Compound; Symmetry; System; Functional; Remark; Result; observed
AuGaO3; Cc, No. 9; (010) slab, 12.5 Å film; PBEsol; -; "mean distance to the nearest neighbour 1.913 Å; distance between the film's outermost nuclei 11.19 Å; shortest distance between two atoms 1.795 Å"; -
YInO3; Pm, No. 6; -; HSEsol; -; theoretical band gap 3.41 eV; YInO3 (P63cm): band gap 3.8 eV (powder, diffuse reflectance edge)
ordered W0.5Mo0.5SSe; Pm, No. 6; -; HSE06; -; "theoretical widest gap near the Fermi level 1.327 eV; theoretical gap between filled and empty levels 1.327 eV"; W0.5Mo0.5SSe (alloy, P63/mmc): optical gap 1.74 eV (nanostructure, UV-Vis absorbance)
Ge2Si; I-4m2; (100) surface, 8.0 Å film, hydrogen-capped; PBE; -; electron affinity 3.34 eV; -
InGa2Al3Te6; -; sheet; PBEsol; doubtful; ionization potential 5.00 eV; -
Si3CGe2; P3m1, No. 156; (11-20) slab, 3.6 Å film; PBEsol; -; "mean distance to the nearest neighbour 2.084 Å; distance between the film's outermost nuclei 2.805 Å; shortest distance between two atoms 1.806 Å"; -
scrutinyite-type SnO2; -; -; HSE06; -; theoretical smallest direct gap 2.698 eV; SnO2 (Pbcn): band gap 3.74 eV (film, optical transmission)
SnPtS2Se2; C2/m, No. 12; -; r²SCAN+rVV10; doubtful; mean electron effective mass 0.42 electron masses; -